Simulation summary

Compound & Symmetry & observed & Method & Mean atomic volume [Å3/atom] \\
\hline
HfGeO$_{4}$ & No. 65 & HfGeO4 (I41/a): volume = 10.34 Å³/atom (diffraction) & WC & 11.1 \\